DFT results

formula & symmetry & system & theory & remark & result & experiment \\
\hline
InB$_3$N$_4$ & P-6m2, No. 187 & - & PBE+D3(BJ) & doubtful & electronic DOS in a window of about ±0.2 eV centered on the Fermi energy 0.136 states/eV per atom & - \\
In4Sn & C2/m & -1.5% biaxial strain in the (001) plane & DFT (PBE) & doubtful & energy difference ΔE with respect to the unstrained lattice 4.012 meV per atom & - \\
SiGeN2O & P21 & - & DFT (r2SCAN) & doubtful & hole eff. mass (directional harmonic avg.) 2.075 m_0 & - \\
LiC & P6$_3$/mmc, No. 194 & - & PBEsol+D3(BJ) & doubtful & electronic DOS in a window of about ±0.2 eV centered on the Fermi energy 0.441 states/eV per atom & - \\
Mn2SnMoO7 & Cm & +1% biaxial strain in the (001) plane & DFT (LDA) & - & distance from Sn to its farthest first-shell neighbor 2.270 Å; strain along the (001) plane normal -0.949 % & - \\
PbAl2SnO6 & R32 & - & DFT (PBE) & doubtful & electronic DOS in a window of about ±0.2 eV centered on the Fermi energy 0.087 states/eV per atom & - \\
ordered Ti$_{1.5}$Zr$_{0.5}$N & Amm2, No. 38 & at 15 GPa & DFT (PBEsol) & - & calculated band gap E$_g$ 0.00 eV & - \\
Y$_2$AuAlTe$_5$ & P3m1, No. 156 & - & rev-vdW-DF2 & - & calculated band gap E$_g$ 0.00 eV & - \\
ScTaO$_4$ (scandium tantalate) & P2$_1$/c, No. 14 & -3.6% biaxial strain in the (001) plane, other dimensions held & DFT (PBE) & - & calculated smallest direct gap 4.003 eV & - \\
WMoO6 & - & sheet, +2% biaxial strain in its plane & hybrid DFT (HSE06) & - & calculated smallest direct gap 3.880 eV & - \\
ordered GaP$_{0.2}$As$_{0.8}$ & R3m, No. 160 & - & DFT (r2SCAN) & doubtful: it includes the strain energy of another functional's geometry & ΔH$_f$ -0.46 eV/atom & - \\
InGaBSb$_3$ & Cm, No. 8 & - & DFT (PBE) & - & average first-shell bond length around the Sb site 2.592 Å & - \\
ordered Hf$_{1.5}$Ti$_{0.5}$AlC & P-3m1, No. 164 & P-3m1 order with 0% unlike pairs & DFT (PBE) & - & calculated band gap E$_g$ 0.00 eV & - \\
SnTiN$_2$ & R-3m, No. 166 & at 5 GPa & DFT (LDA) & - & volume per atom 11.5 Å^3/atom & - \\
Ga$_4$Al$_2$N$_3$Sb$_3$ & Cm, No. 8 & - & DFT (r2SCAN) & - & volume per atom 18.4 Å^3/atom & - \\
ordered Cd$_{0.25}$Zn$_{0.75}$S & P3m1, No. 156 & -2.4% uniaxial strain along [1-100] & DFT (PBEsol) & - & calculated smallest direct gap 1.438 eV & Cd0.25Zn0.75S (alloy, P63mc): band gap 3.2 eV (film, optical absorption) \\
ordered Ge$_{0.75}$Si$_{0.25}$ & R3m, No. 160 & -2.25% biaxial strain in the (0001) plane & PET-OMat-S (machine-learned potential) & - & energy difference ΔE with respect to the unstrained lattice 12.02 meV per atom; mean in-plane stress σ$_∥$ (positive = tensile) -3.899 GPa & - \\
WHfS3Te & P3m1 & at 1 GPa & AM05 & - & electronic DOS in a window of about ±0.2 eV centered on the Fermi energy 0.394 states/eV per atom & - \\
MoReSn$_2$Te$_8$ & P3m1, No. 156 & - & DFT (LDA) & - & net spin moment 0.00 μ_B/atom & - \\
Ti$_4$FeIr$_2$Cu & R-3m, No. 166 & - & DFT (PBEsol) & - & volume per atom 14.0 Å^3/atom & - \\
ordered Sr$_{0.5}$Ca$_{0.5}$ZrO$_3$ & Imm2, No. 44 & - & DFT (PBE) & - & ΔH$_f$ -3.29 eV/atom & - \\
HfTi$_2$V$_2$N$_5$ & R3m, No. 160 & - & DFT (PBE) & doubtful & electronic DOS in a window of about ±0.2 eV centered on the Fermi energy 0.593 states/eV per atom & - \\
demicheleite-(Cl) (bismuth sulfide chloride) & - & +1% biaxial strain in the (001) plane, other dimensions held & DFT (LDA) & - & conduction-band effective mass 0.81 m_0 & - \\
rock-salt scandium mononitride & Fm-3m, No. 225 & -3.6% uniaxial strain along [110], other dimensions held & PET-OMat-S (machine-learned potential) & - & energy difference ΔE with respect to the unstrained lattice 20.28 meV per atom; σ (uniaxial, tension positive) -16.21 GPa & - \\